First-principles data

PET-OMat-S (machine-learned potential) predicts that InScZnO4 (R3m) (+0.8% biaxial strain in the (11-20) plane) has an energy relative to the unstrained cell of 1.026 meV/atom and a mean in-plane stress, positive in tension of 1.592 GPa.

DFT-PBE gives hexagonal cadmium sulfide a lowest optical phonon at the zone centre (negative if imaginary) of 43.58 cm⁻¹.

SevenNet-l3i5 (machine-learned potential) predicts that Nb2S5 (Cmmm) (remark: doubtful: it relaxed to a cell whose proportions differ from the given one's by over 8%; without LO-TO splitting) has a top optical phonon of 371 cm⁻¹.

DFT-PBEsol gives hexagonal TaSiC2 (P63mc) a density of 7.932 g/cm³, a mean distance to the nearest neighbour of 1.957 Å, a lattice constant a of 3.203 Å, a lattice constant c of 10.98 Å and a mean distance from the Ta site to its 4 nearest neighbours of 2.073 Å.

DFT-r2SCAN gives rhombohedral Y2Sc2InN5 (R3m) a hole mass (harmonic mean over directions) of 0.433 m_e.

DFT-PBE predicts that cubic GaN (gallium nitride) (Fm-3m) (on the lattice of ScN) (remark: doubtful) has a density of states within about 0.2 eV of the Fermi level of 0.130 states/eV per atom.

PET-OMat-S (machine-learned potential) predicts that monoclinic CoNi (P2/m) has an energy of formation of 0.00 eV per atom.

DFT (LDA) gives rhombohedral ZrTi2MoN4 (R3m) (remark: doubtful: it includes the strain energy of another functional's geometry) an energy of formation of -1.80 eV per atom.

DFT (LDA) gives CsAu (Pm-3m) (-2.25% uniaxial strain along [111]) (remark: doubtful) a static permittivity of 10.0.

DFT (LDA) predicts that rock-salt hafnium nitride (Fm-3m) has a volume of 11.1 Å³ per atom. Experimentally, it has a volume of 11.53 Å³/atom (diffraction).

DFT-PBE gives trigonal YLuO3 (P-3m1) a calculated smallest direct gap of 4.316 eV.

PBEsol+SOC gives trigonal YGaN2 (P3m1) (remark: doubtful) a hole mass (harmonic mean over directions) of 4.239 m_e.

DFT-PBEsol predicts that CoNiAl2 (P4/mmm) has a lattice constant a of 2.822 Å, a lattice constant c of 5.774 Å, a density of 6.195 g/cm³, a mean distance to the nearest neighbour of 2.457 Å, a shortest distance from Ni to its first shell of neighbours of 2.476 Å and a longest distance from Ni to its first shell of neighbours of 2.476 Å.

DFT-PBE gives rock-salt YN (Fm-3m) (+0.8% uniaxial strain along [110]) an energy relative to the unstrained cell of 0.756 meV/atom and a uniaxial stress, positive in tension of 2.317 GPa.

SevenNet-l3i5 (machine-learned potential) gives monoclinic Ta2Nb2As4SbP3 (Cm) (-0.5% biaxial strain in the (010) plane) an energy relative to the unstrained cell of 0.662 meV/atom and a mean in-plane stress, positive in tension of -1.178 GPa.

PBE+D3(BJ) predicts that zinc-blende aluminum arsenide (+0.75% biaxial strain in the (001) plane) has an energy relative to the unstrained cell of 0.849 meV/atom and a mean in-plane stress, positive in tension of 0.796 GPa.